DFT results

- zirconium orthogermanate in Cmmm, at p = 4.5 GPa: PBEsol computed Eg^dir 1.422 eV
- LaNbO4 in P-4m2: HSE06@PBE computed Eg^dir 3.981 eV [experimental value: LaNbO4 (monoclinic fergusonite, C2/c): band gap = 4.35 eV (powder, UV-vis diffuse reflectance)]